Calculated properties

Within PBE0@PBE, Si2N2O (space group Cmc21) (-4.5% biaxial strain in the (010) plane) is found to have a calculated band gap of 7.96 eV.
TaK₂SbO₆ (space group P4/mmm, tetragonal) was studied in DFT-LDA (remark: doubtful: it includes the strain energy of another functional's geometry), where its enthalpy of formation equals -2.45 eV per atom.
Within rev-vdW-DF2, 2H-WS2 (space group P63/mmc) (remark: without LO-TO splitting) is found to have a highest optical phonon frequency at Γ of 430 cm^-1. In the lab, WS2 (P63/mmc) shows a highest zone-centre phonon of 438 cm⁻¹ (at 300 K, by infrared reflectance, on a pressed pellet).
Sn5STe4 (space group I4/mmm) was studied in GGA-PBE, where its density ρ equals 6.007 g/cm3, its nearest-neighbor distance averaged over all atoms equals 3.066 Å, its unit-cell edge length a equals 4.466 Å, its cell length c equals 31.49 Å and its average distance from the Sn site to its 6 nearest neighbors equals 3.159 Å.